* vanadium niobium selenide VNbSe4 [No. 14], collinear AFM, moments changing sign from one (001) plane to the next: GGA-PBEsol atomic volume 19.8 A^3/atom
* paraelectric hexagonal YMnO3 [No. 194], (10-10) biaxial strain, ε = -1%: GGA-PBE atomic volume 12.6 A^3/atom [experiment: unstrained YMnO3 (P63cm): volume 12.52 Å³/atom (200 K, diffraction)]
* gamma-Si3N4 [Fd-3m], +0.5% biaxial strain in the (001) plane: PET-OMat-S (machine-learned potential) atomic volume 8.5 A^3/atom [experiment: unstrained Si3N4 (P63/m): volume 10.40 Å³/atom (295 K, diffraction)]
* Si11C [No. 8]: MEAM (force field) atomic volume 18.4 A^3/atom
* Cd4Hg2STe5 [No. 156], uniaxially strained by -1% along [0001]: Stillinger-Weber (force field) atomic volume 32.1 A^3/atom
* Mn-Fe-Ni compound MnFeNi6 [No. 123], (001) biaxial strain, ε = -3.6%: GGA-PBEsol atomic volume 10.3 A^3/atom
* CuZr [R-3m]: revPBE atomic volume 18.4 A^3/atom
* LuAlO3 [R3m]: GGA-PBE atomic volume 11.7 A^3/atom
* GaBAsSb [R3m], at 1 GPa: GGA-PBE atomic volume 20.0 A^3/atom
* cubic double perovskite ScPb2TaO6: SevenNet-l3i5 (machine-learned potential) atomic volume 13.8 A^3/atom
* chalcopyrite AgInS2, (110) biaxial strain, ε = -3%: optB88-vdW atomic volume 24.6 A^3/atom [experiment: unstrained AgInS2 (I-42d): volume 24.16 Å³/atom (diffraction)]
* MnCoB2 [Pmn21], +0.5% uniaxial strain along [100]: GGA-PBEsol atomic volume 7.8 A^3/atom
* barium yttrium bismuth oxide Ba2YBiO6 [No. 123]: MACE-MPA-0+D3(BJ) (machine-learned potential) atomic volume 16.2 A^3/atom [experiment: Ba2YBiO6 (Fm-3m): volume 15.73 Å³/atom (diffraction)]
* aluminum lead niobium oxide AlPb2NbO6 [No. 25]: SevenNet-0+D3(BJ) (machine-learned potential) atomic volume 12.6 A^3/atom
* cubic perovskite SrNbO3 [No. 221]: WC atomic volume 13.1 A^3/atom [experiment: SrNbO3 (Pnma): volume 13.07 Å³/atom (diffraction)]
* In2Al4N5Sb [No. 156], pressurized to 2 GPa: rev-vdW-DF2 atomic volume 14.2 A^3/atom
* ordered Zr0.5Ti0.5Se2 [No. 115], pressurized to 0.5 GPa: PBE+D3(BJ) atomic volume 21.9 A^3/atom [experiment: Zr0.5Ti0.5Se2 (P2/m) at ambient pressure: volume 23.13 Å³/atom (diffraction)]
* W3MoSe4Te4 [No. 6], uniaxially strained by -2.4% along [100]: rev-vdW-DF2 atomic volume 22.9 A^3/atom
* GeZnO2 [No. 156], pressurized to 10 GPa: PET-OMAD-S (machine-learned potential) atomic volume 12.2 A^3/atom
* cubic spinel CdIn2O4: MACE-MPA-0 (machine-learned potential) atomic volume 14.5 A^3/atom [experiment: volume 13.75 Å³/atom (diffraction)]
* RbGeBr3 [No. 221], pressurized to 2 GPa: PW91 atomic volume 31.8 A^3/atom [experiment: RbGeBr3 (Pna21) at ambient pressure: volume 34.80 Å³/atom (diffraction)]
* silver aluminum platinum oxide AgAlPt3O8 [No. 160], (0001) biaxial strain, ε = -2%: GGA-PBEsol atomic volume 11.5 A^3/atom
* PtAs2 [P-3m1], started as C2/m: PBE+D3(BJ) atomic volume 18.0 A^3/atom [experiment: PtAs2 (Pa-3): volume 17.70 Å³/atom (diffraction)]
* SnHfO4 [Cmmm]: MACE-MPA-0 (machine-learned potential) atomic volume 12.7 A^3/atom
* Ga5As4Sb [R3m]: GGA-PBE atomic volume 25.0 A^3/atom
* W-Ni-Cu-Al compound W2NiCuAl4 [No. 123], (001) biaxial strain, ε = -0.8%: GGA-PBEsol atomic volume 13.8 A^3/atom
* Zr3Si3N8 [No. 174]: LDA atomic volume 13.3 A^3/atom
* WC-type MoN, (0001) biaxial strain, ε = -3%: PET-OMat-S (machine-learned potential) atomic volume 9.8 A^3/atom [experiment: unstrained MoN (P63mc): volume 10.01 Å³/atom (diffraction)]
* CaCo2O4 [Cmcm], -2.25% biaxial strain in the (001) plane: LDA atomic volume 8.8 A^3/atom
* ordered Pt2Ge0.5Si0.5 [No. 12], pressurized to 3 GPa: PET-OMat-S (machine-learned potential) atomic volume 16.2 A^3/atom
* Nb2Mo2CN3 [P2/m], +1% uniaxial strain along [010]: GGA-PBE atomic volume 10.5 A^3/atom
* Na2MgZnAs2 [P-4m2]: LDA atomic volume 20.2 A^3/atom